DFT results

| compound | symmetry | case | functional | remark | result | measured |
|---|---|---|---|---|---|---|
| lutetium(III) fluoride | #164 | -3.6% uniaxial strain along [0001] | SevenNet-0 (machine-learned potential) | without LO-TO splitting | top zone-centre optical mode 520 cm^-1 | unstrained LuF3 (Pnma): highest zone-centre phonon = 528 cm⁻¹ (295 K, polarized Raman) |
| HfZr₆VN₈ | #10 | - | PBEsol | - | density 8.101 g/cm³; mean nearest-neighbour (NN) spacing 2.227 angstrom; unit-cell edge length a 5.512 angstrom; lattice constant b 3.185 angstrom; c-axis length 10.53 angstrom; cell angle beta (conventional cell) 99.89 degrees | - |